zincblende AlN(110), 7.7 Å film
functional: MEAM (force field)
surface energy σ: 1.80 J/m²

K2TaNbO6 (Fm-3m)
functional: MACE-MPA-0 (machine-learned potential)
volume per atom: 13.2 A^3/atom

Heusler TiCo2Sn (Fm-3m), (110) surface, 6.4 Å film
functional: GGA-PBE
DOS within ~0.2 eV of E_F: 0.666 states/eV per atom
spin polarisation of the electronic states near the Fermi level: -1.45 %
largest single-site spin moment (m_max): 0.321 Bohr magnetons

BaSeS (Cc), (010) surface, 7.4 Å film
functional: PBE0@PBE
calculated energy band gap: 2.73 eV

vacancy-ordered double perovskite Cs2SnCl6
functional: HSEsol
calculated widest band gap in the vicinity of the Fermi level: 3.890 eV
calculated HOMO-LUMO energy gap ΔE_HL: 3.890 eV
measured: band gap 3.9 eV (vacancy-ordered double perovskite)

HfTa2C3 (P-3m1), neutral Ta-site vacancy (site 2 of 3), 48-atom cell
functional: DFT-LDA
DOS within ~0.4 eV of E_F: 0.265 states/eV per atom

Ga2Ge2O7(001) (C2/c), 13.9 Å film
functional: PW91
IP: 7.42 eV

Zr2W2C3 (R3m)
functional: r2SCAN meta-GGA
a-axis length: 3.164 Å
lattice parameter c: 30.72 Å

HfGeO4 (Fmmm)
functional: MACE-MPA-0 (machine-learned potential)
formation energy per atom: -2.57 eV atom⁻¹

In2Al8P5As5 (Cm)
functional: GGA-PBEsol
formation energy per atom: -0.43 eV atom⁻¹

LuSc2N3 (Immm)
functional: LAK
calculated energy band gap: 0.48 eV

SnMoS4 (P-6m2), Ta substituting for Mo, 1 in 4
functional: DFT-LDA
remark: doubtful: it includes the strain energy of another functional's geometry
substitution energy E_sub: -1.13 eV

PbSiAsSb (R3m), isolated sheet, 1 layer
functional: DFT-LDA
energy of cleavage: 0.11 J/m²

K2PbSiTe4 (C2/m)
functional: PET-MAD-S 1.6 (machine-learned potential)
K_0: 28 GPa

Co3V2Si4 (P-3m1)
functional: LAK
DOS within ~0.4 eV of E_F: 0.374 states/eV per atom

RuNiAl2 (Fm-3m), Ga substituting for Al, 1 in 16
functional: r2SCAN meta-GGA
DOS within ~0.4 eV of E_F: 0.342 states/eV per atom

Bi2O2Se(101) (I4/mmm), 3.7 Å film
functional: DFT-LDA
EA: 3.64 eV

rhombohedral perovskite LaGaO3
functional: GGA-PBEsol
volume per atom: 11.7 A^3/atom
measured: volume 11.91 Å³/atom (diffraction)

Ga3Al2P3As2(11-20) (R3m), 7.8 Å film
functional: DFT-LDA
EA: 4.46 eV

ZrSSe, isolated sheet
functional: GGA-PBEsol
a-axis length: 3.688 Å
average nearest-neighbor distance ⟨d_NN⟩: 2.590 Å
vertical distance between the top and bottom atoms: 3.024 Å
mean separation ⟨d⟩ between selenium and its 3 closest neighbors: 2.684 Å

CsRbGe2Br6 (Pm)
functional: r²SCAN0
calculated widest band gap in the vicinity of the Fermi level: 4.913 eV
calculated HOMO-LUMO energy gap ΔE_HL: 4.913 eV

Sn3Si5C4Ge4 (P3m1)
functional: GGA-PBEsol
DOS within ~0.4 eV of E_F: 0.187 states/eV per atom

ordered Sn0.5Ge0.5 (Pmma)
functional: GGA-PBEsol
a-axis length: 4.295 Å
b-axis lattice constant: 4.330 Å
lattice parameter c: 6.156 Å
mass per unit volume: 5.552 g/cm3
average nearest-neighbor distance ⟨d_NN⟩: 2.590 Å
d_min (non-H atoms only): 2.534 Å

Ti8N5 (P-4m2), neutral C in an interstitial position, 26-atom cell, Ti-rich
functional: SCAN
remark: doubtful: it includes the strain energy of another functional's geometry
E_f: -1.93 eV

Pb2RuSnO6 (I4/m)
functional: GGA-PBE
a-axis length: 5.686 Å
lattice parameter c: 8.290 Å
mass per unit volume: 9.048 g/cm3
average nearest-neighbor distance ⟨d_NN⟩: 2.143 Å
mean separation ⟨d⟩ between lead and its 8 closest neighbors: 2.721 Å

ordered Hf1.5Ti0.5N(010) (Amm2), 3.7 Å film
functional: PET-OMat-S (machine-learned potential)
surface energy σ: 2.20 J/m²

ScAlN2 (R-3m), Si substituting for Al, 1 in 7
functional: DFT-LDA
remark: doubtful: it includes the strain energy of another functional's geometry
substitution energy E_sub: 1.55 eV

ZnTe(11-20) (P6_422), 7.8 Å film
functional: GGA-PBEsol
surface energy σ: 0.59 J/m²
measured: ZnTe (F-43m): surface energy 0.56 J/m² ((110) face, fracture energy, fracture experiments)

CoPtGeSi (P2_1)
functional: GGA-PBE
volume per atom: 13.8 A^3/atom

CoAgAl2, slab model of the (110) surface, about 8 Å thick (on the ordered crystal's own axes)
functional: GGA-PBE
DOS within ~0.2 eV of E_F: 0.484 states/eV per atom
largest single-site spin moment (m_max): 0.000 Bohr magnetons

ferroelectric LiNbO3, Co substituting for Li, 1 in 8
functional: GGA-PBEsol
net magnetic moment of the simulation cell (spin only): 2 Bohr magnetons
largest single-site spin moment (m_max): 1.992 Bohr magnetons

TiSi2C3 (P6_3mc), N substituting for C (next to 4 Si), 5.56% N
functional: r2SCAN meta-GGA
remark: doubtful: the moment doesn't fit the electron count, so bands are partly filled on this k-mesh
calculated widest band gap in the vicinity of the Fermi level: 1.205 eV
calculated HOMO-LUMO energy gap ΔE_HL: 0.000 eV